{"compound": "CsPbClBr2", "space_group": "P4/mmm", "system": "at a pressure of 1.5 GPa", "method": "WC", "calculated lowest direct band-gap energy E_dir [eV]": 1.290, "measured": "CsPbClBr2 (alloy, Pnma) at ambient pressure: band gap = 2.59 eV"}
{"compound": "Cd3S2Se", "space_group": "P3m1", "system": "+1.5% isotropic strain within the (0001) plane", "method": "PBE0@PBE", "calculated lowest direct band-gap energy E_dir [eV]": 2.213}
{"compound": "MnBi2Te4", "space_group": "R-3m", "system": "+3% isotropic strain within the (0001) plane", "method": "rev-vdW-DF2", "magnetic moment per atom [Bohr magnetons per atom]": 0.71}
{"compound": "cubic perovskite potassium lead tribromide", "space_group": "Pm-3m", "method": "SevenNet-l3i5 (machine-learned potential)", "formation energy from the elements [eV atom⁻¹]": -1.29}
{"compound": "Tl2ClI", "system": "2D sheet, biaxial in-plane strain ε = +1.5%", "method": "GGA-PBE", "remark": "without LO-TO splitting", "maximum zone-center phonon frequency (no LO-TO splitting) [cm⁻¹]": 143}
{"compound": "GeSi4C5", "space_group": "P3m1", "system": "+0.5% isotropic strain within the (0001) plane", "method": "GFN1-xTB (tight binding)", "average electron effective mass [m₀]": 0.54}
{"compound": "Sr2MnReO6", "space_group": "Fm-3m", "method": "MACE-MPA-0 (machine-learned potential)", "average volume per atom [A^3/atom]": 13.5}
{"compound": "cesium strontium chloride", "space_group": "Cm", "system": "[100] axis strained uniaxially by -0.75%", "method": "GGA-PBEsol", "calculated lowest direct band-gap energy E_dir [eV]": 5.151}
{"compound": "MnRhNiSn", "space_group": "F-43m", "method": "GGA-PBEsol", "DOS near E_F (about ±0.2 eV) [states/eV per atom]": 0.741, "mean Fermi speed [10⁵ m/s]": 4.054, "spin polarization around the Fermi energy [%]": -31.71, "maximum atom-resolved spin moment [μB]": 3.489}
{"compound": "Ge3Si3N8", "space_group": "Pm", "system": "-0.75% biaxial strain in the (100) plane", "method": "GGA-PBEsol", "remark": "doubtful", "harmonic average of the effective mass of holes over crystal directions [m₀]": 1.316}
{"compound": "hcp cadmium", "system": "-3% isotropic strain within the (0001) plane", "method": "PET-OMAD-S (machine-learned potential)", "minimum optical phonon frequency ω_min at the Γ point (imaginary modes negative) [cm⁻¹]": 41.51}
{"compound": "SrAl2PbO6", "space_group": "P4/mmm", "method": "rSCAN", "remark": "doubtful: it includes the strain energy of another functional's geometry", "formation energy from the elements [eV atom⁻¹]": -2.49}